First-principles data

Calculations on monoclinic TaNbNi₂Al₄ (Cm, #8) with PBEsol yield a formation energy per atom of -0.24 eV per atom.
With PBE, we obtain for Ba2ZrSnO6 (Fm-3m) (remark: without LO-TO splitting) a highest optical phonon frequency at Γ of 739 cm⁻¹.
With PBE, we obtain for ferroelectric LiNbO₃ (uniaxial strain ε = +1% along [11̄00]) an a-axis lattice constant of 5.221 Å, a unit-cell edge length c of 13.97 Å, a mass per unit volume of 4.494 g/cc, a nearest-neighbor distance averaged over all atoms of 1.923 Å, a minimum distance from O to its nearest neighbors of 1.877 Å and a distance from O to its farthest first-shell neighbor of 2.284 Å. Experimentally, unstrained LiNbO3 (R3c) has a density of 4.7 g/cm³ (single crystal, Li-deficient). Experimentally, unstrained LiNbO3 (trigonal, distorted ilmenite type, R3c) has a = 5.147, c = 13.856 Å (single crystal).
Calculations on rhombohedral LiAgTaNbO₆ (R3, #146) with SevenNet-0 (machine-learned potential) yield a formation energy per atom of -2.25 eV per atom.
With MACE-MPA-0+D3(BJ) (machine-learned potential), we obtain for BiSbTe3 (P21/m) (+1% biaxial strain in the (001) plane, other dimensions held) an energy relative to the unstrained structure of 1.795 meV per atom and an avg. in-plane stress (+ = tension) of 0.853 GPa.
With PBEsol, we obtain for Ga5Al3P4As4 (R3m) (-1% biaxial strain in the (10-10) plane) an a-axis lattice constant of 3.941 Å, a unit-cell edge length c of 76.26 Å, a mass per unit volume of 4.179 g/cc, a nearest-neighbor distance averaged over all atoms of 2.380 Å, a minimum distance from As to its nearest neighbors of 2.411 Å and a distance from As to its farthest first-shell neighbor of 2.438 Å.
With PBEsol+D3(BJ), we obtain for Na2InGa (F-43m) a calculated bandgap of 0.00 eV.
Calculations on a 2D form of In₄Ga₂Se₅S (in-plane εxx = εyy = -0.75%) with PBE0@PBE (remark: doubtful) yield an ionization potential of 6.85 eV.
Calculations on Ti3MoCo2 (Fmm2) (+3% uniaxial strain along [100], other dimensions held) with EAM (force field) (remark: doubtful: it relaxed to a cell whose proportions differ from the given one's by over 8%) yield an energy relative to the unstrained structure of 8.569 meV per atom and a σ_uniaxial (tensile > 0) of 5.805 GPa.
With revPBE, we obtain for NaCu4Se3 (P4/mmm) an atomic volume of 19.5 Å³/atom.
Calculations on Ge3SiO8 (R-3) (-2.4% biaxial strain in the (0001) plane) with HSE06@PBE yield a calculated Eg^dir of 3.740 eV.
With PBE, we obtain for monoclinic ordered Sn₀.₁₂₅Si₀.₈₇₅C (Cm, #8) a calculated bandgap of 1.63 eV.
With PBE, we obtain for GeSi4C5 (R3m) an atomic volume of 10.8 Å³/atom.
Calculations on MoSSe (Cm) (+1% biaxial strain in the (100) plane) with GFN1-xTB (tight binding) (remark: doubtful: it relaxed to a cell whose proportions differ from the given one's by over 8%) yield an effective mass of electrons of 0.85 m₀.
With rev-vdW-DF2, we obtain for rhombohedral TiTa₂NbC₄ (R3m, #160) (+1% isotropic strain within the (0001) plane) a N(E) within ~0.2 eV of EF of 0.318 states/eV per atom.
With HSE06@PBE, we obtain for orthorhombic BO₂N (Pmm2, #25) a calculated Eg^dir of 2.512 eV.
With MACE-MPA-0 (machine-learned potential), we obtain for orthorhombic ThAu (Cmcm, #63) (+1% isotropic strain within the (001) plane) an atomic volume of 26.6 Å³/atom.
Calculations on AlB2-type HfB₂ (P6/mmm, #191) with PBE yield a lowest Γ-point phonon frequency excluding acoustic modes (imaginary reported as negative) of 434.0 cm⁻¹.
With PBE, we obtain for Sc5In2N7 (I4/mmm) an a-axis lattice constant of 3.228 Å, a unit-cell edge length c of 32.23 Å, a mass per unit volume of 5.461 g/cc, a nearest-neighbor distance averaged over all atoms of 2.253 Å, a minimum distance from In to its nearest neighbors of 2.283 Å and a distance from In to its farthest first-shell neighbor of 2.374 Å.
With rev-vdW-DF2, we obtain for CrSSe (P3m1) (-4.5% biaxial strain in the (0001) plane) a calculated bandgap of 0.00 eV.
With PBE, we obtain for rock-salt NiO (remark: doubtful) a B0 of 209 GPa. Experimentally, it has a bulk modulus of 199 GPa (powder, high-pressure X-ray diffraction).
With PBE, we obtain for Ag2In (P63/mmc) (at 5 GPa) an a-axis lattice constant of 4.746 Å, a unit-cell edge length c of 5.737 Å, a mass per unit volume of 9.811 g/cc, a nearest-neighbor distance averaged over all atoms of 2.783 Å, a minimum distance from In to its nearest neighbors of 2.740 Å and a distance from In to its farthest first-shell neighbor of 3.093 Å.
With MACE-MPA-0 (machine-learned potential), we obtain for tetragonal Ba₃Ti₂SnO₉ (P4/mmm, #123) an atomic volume of 13.6 Å³/atom.
Calculations on δ-TiN with RPBE (remark: without LO-TO splitting) yield a highest optical phonon frequency at Γ of 487 cm⁻¹.